Ba6PtNi (space group P-31c) by PBEsol -> atomic volume 45.3 Å³/atom
Mn3N (space group P-6m2, hexagonal) by PET-OMat-S (machine-learned potential) -> atomic volume 9.3 Å³/atom
HfMoSn2Se8 (space group C2/m, monoclinic) by r2SCAN+rVV10 (remark: not the ground state) -> atomic volume 25.0 Å³/atom
HfAg5 (space group P4/mmm, tetragonal) by r2SCAN+SOC -> atomic volume 17.9 Å³/atom
V2GaC (space group R-3m, rhombohedral) by PBEsol -> atomic volume 11.7 Å³/atom
La5CoAu2 (space group Pbam, orthorhombic) by PBEsol -> atomic volume 27.6 Å³/atom
Cu2SiS3 (space group Cmc21, orthorhombic) by PBEsol -> atomic volume 17.2 Å³/atom
CrWTiHf2N5 (space group Imm2) by PBEsol -> atomic volume 10.1 Å³/atom
RaSr2F6 (space group I4/mmm, tetragonal) by PET-MAD-S 1.6+D3(BJ) (machine-learned potential) -> atomic volume 17.8 Å³/atom
wolframite-type gallium orthoniobate by r²SCAN -> atomic volume 10.6 Å³/atom [expt.: GaNbO4 (C2): volume = 12.59 Å³/atom (diffraction)]
Ti4CoCu3 (space group I4mm) by r2SCAN+rVV10 -> atomic volume 13.7 Å³/atom
HgZnSSe (space group Cm, monoclinic) by vdW-DF-C09 -> atomic volume 24.5 Å³/atom